Calculated properties

rVV10 run on C18H18Br2N2O2 (P-1, no. 2), at 1 GPa (remark: doubtful) finished: mean electron effective mass = 3.21 electron masses
PBEsol run on lead molybdate (PbMoO4) (I4_1/amd, no. 141) finished: volume = 16.9 Å³ per atom [observed: PbMoO4 (I41/a): volume 14.90 Å³/atom (diffraction)]
HSE06 run on Mn4NiC2As (P-6m2, no. 187) finished: density of states within about 0.2 eV of the Fermi level = 0.347 states/eV per atom, spin polarisation near the Fermi level = -25.35 %, largest spin moment on one atom = 2.827 μB
PBEsol run on chalcopyrite copper gallium sulfide, -2% [110] uniaxial strain finished: hole mass (harmonic mean over directions) = 0.360 m_e, energy relative to the unstrained cell = 2.451 meV/atom, uniaxial stress, positive in tension = -2.046 GPa [observed: unstrained CuGaS2 (I-42d): hole mass 0.69 m_e (single crystal, Hall-effect analysis)]
HSE06+D3 run on C6H6BFO2 (P2_1/c, no. 14), +2% (010) biaxial strain finished: calculated smallest direct gap = 4.980 eV, energy relative to the unstrained cell = 0.322 meV/atom, mean in-plane stress, positive in tension = 0.578 GPa
r²SCAN run on Ba2CoOsO6 (Fm-3m, no. 225) (remark: not the ground state) finished: volume = 13.1 Å³ per atom
AK13 run on SrMnIn3 (Pm-3m) finished: largest spin moment on one atom = 3.204 μB
LDA run on FePt2Pd6 (C2/m, no. 12), under +4.5% shear between [001] and [010] finished: density of states within about 0.2 eV of the Fermi level = 1.137 states/eV per atom, spin polarisation near the Fermi level = -5.07 %, largest spin moment on one atom = 3.201 μB
LDA run on ordered NbSe0.75S1.25 (Cm, no. 8), Cm site ordering, fraction of unlike pairs = 58% finished: density of states within about 0.4 eV of the Fermi level = 0.544 states/eV per atom
PBEsol+DMFT run on Cr4Ru (I4/m, no. 87), -3% (100) biaxial strain finished: calculated band gap = 0.00 eV
BLYP run on Zr2TiV6Mn3 (Immm, no. 71), -1% [001] uniaxial strain finished: calculated band gap = 0.00 eV
r²SCAN run on nickel germanate (Ni2GeO4) (Fd-3m, no. 227) finished: net magnetic moment = 0.57 μB per atom
r²SCAN run on LuGe3 (Cmcm), on the lattice of TiGe3 finished: density of states within about 0.2 eV of the Fermi level = 0.275 states/eV per atom, shear modulus (Hill average) = 85.71 GPa, Young's modulus (Hill average) = 216.5 GPa, Poisson's ratio (Hill average) = 0.263, longitudinal speed of sound in a polycrystal = 5.234 km/s, transverse speed of sound in a polycrystal = 2.968 km/s
MACE-MPA-0 (machine-learned potential) run on ScGaAl2O6 (P-3m1) finished: volume = 10.3 Å³ per atom
MS1 run on Y3Fe2B2N3 (I4/mmm), spins ferromagnetic finished: density of states within about 0.2 eV of the Fermi level = 0.234 states/eV per atom, spin polarisation near the Fermi level = -10.54 %, largest spin moment on one atom = 1.557 μB
r²SCAN run on ordered GeS0.2Te0.8 (C2/m, no. 12) finished: lattice constant a = 13.72 Å, lattice constant b = 4.151 Å, lattice constant c = 10.12 Å, density = 5.985 g/cm³, mean distance to the nearest neighbour = 2.859 Å, β of the conventional cell = 119.4 °